DFT results

SrY2S3 (P-3m1), P-3m1 order with 17% unlike pairs; MACE-MPA-0 (machine-learned potential); average volume per atom: 23.1 Å3/atom
Sc5GaN6 (C2/m), +3% biaxial strain in the (001) plane, other dimensions held; r2SCAN meta-GGA (remark: doubtful: two programs disagree under PBEsol); ΔE vs. the undeformed cell: 30.97 meV/atom
MnGe4Se5 (I4); r2SCAN meta-GGA (remark: not the ground state); average volume per atom: 22.5 Å3/atom
ZnNi5 (Cmmm), +3% uniaxial strain along [100]; DFT (PBEsol); net magnetic moment μ: 0.33 Bohr magnetons per atom
YSc2Au3 (P4/mmm); DFT (PBEsol); reflectance at 589 nm: 45.86 %; Im(ñ) at 589 nm: 2.113; Im(ñ) at 193 nm: 2.369
Ag3Cu3Pt (Cmcm), +0.5% biaxial strain in the (100) plane; optPBE-vdW; calculated band gap Eg: 0.00 eV
9R-barium germanate (R-3m); rigid-ion Morse (force field); average volume per atom: 13.2 Å3/atom
InMoN2 (R-3m); PET-OMAD-S (machine-learned potential); minimum optical phonon frequency ω_min at the Γ point (imaginary modes negative): -62.30 1/cm
Hf2Zr2N3 (R3m), +1.6% uniaxial strain along [0001]; WC; DOS near EF (about ±0.2 eV): 0.628 states/eV per atom
MnAu9Ni2 (P4/mmm); DFT (PBEsol); DOS near EF (about ±0.4 eV): 0.805 states/eV per atom; spin polarization near EF: 5.57 %; maximum site-projected spin moment: 4.025 μ_B
C5H5FIN (P2_1/m); rVV10 (remark: doubtful); orientationally averaged effective hole mass (harmonic average): 2.170 m_0
NpSn3 (P4/mmm); PET-OMat-S (machine-learned potential); average volume per atom: 25.3 Å3/atom [experiment: NpSn3 (Pm-3m): volume 24.77 Å³/atom (diffraction)]